Calculated properties

- SrFe₂AsP in I4mm, tetragonal: r2SCAN V/N 18.9 A^3/atom
- C13H10Cl2N2O in C2/c: r2SCAN+rVV10 V/N 10.5 A^3/atom
- K3CeHo2S6 in C2/m: r2SCAN+rVV10 V/N 26.1 A^3/atom
- VZn7 in Fm-3m: r2SCAN V/N 14.2 A^3/atom
- Y₂Mg₃Co₂ in Cmmm, orthorhombic: r2SCAN V/N 22.2 A^3/atom
- TiWO₄ in P2/m, monoclinic: r2SCAN+U V/N 11.0 A^3/atom
- C5H7Cl3O in P21/c: r2SCAN+rVV10 V/N 11.8 A^3/atom [measured: volume 13.03 Å³/atom (190 K, diffraction)]
- C₁₄H₁₄O₂S in Pc, monoclinic: r2SCAN+rVV10 V/N 9.1 A^3/atom
- Y₈In in I4/mmm, tetragonal: r2SCAN V/N 31.9 A^3/atom
- Y4MgPd5 in P4/mmm: r2SCAN V/N 20.4 A^3/atom
- Y₂CuB₄O₁₀ in P2₁/c, monoclinic: r2SCAN+U V/N 9.1 A^3/atom
- KMnPaO5 in C2/c: r2SCAN+U V/N 16.4 A^3/atom